Calculated properties

Q: What does PBE give for double perovskite LiBa2ReO6 (No. 225)?
A: The calculated band gap is 1.97 eV.

Q: What does HSE06+D3 give for KY2BiS6 (Cm)?
A: The calculated band gap is 2.74 eV.

Measurements on BaZrN2 (P4/nmm) find a band gap of 1.97 eV (polycrystal, optical absorption edge).
Q: What does HSE06 give for BaZrN2 (P4/nmm)?
A: The calculated band gap is 2.04 eV.

Q: What does HSE06 give for TlCuF3 (No. 123)?
A: The calculated band gap is 0.21 eV.

Q: What does HSE06 give for Cs3ZnF5 (No. 215)?
A: The calculated band gap is 6.18 eV.

Task: estimate the HSE06 result for Lu3AuO6 (No. 12).
Answer: calculated band gap 3.25 eV

Task: estimate the r2SCAN+rVV10 result for Pb4GdTe5 (No. 12).
Answer: calculated band gap 0.00 eV

Task: estimate the GW (G0W0 from r2SCAN) result for MgF2·4H2O (No. 14).
Answer: calculated band gap 10.17 eV

Task: estimate the HSE06 result for Cd3AsI3 (Pm).
Answer: calculated band gap 1.79 eV

Task: estimate the HSE06 result for Ge4AsPS4 (C2/m).
Answer: calculated band gap 0.94 eV

Q: What does r2SCAN give for Fe3NiSb4 (No. 194)?
A: The calculated band gap is 0.00 eV.

Task: estimate the HSE06 result for Bi3O4Br2 (No. 65).
Answer: calculated band gap 0.85 eV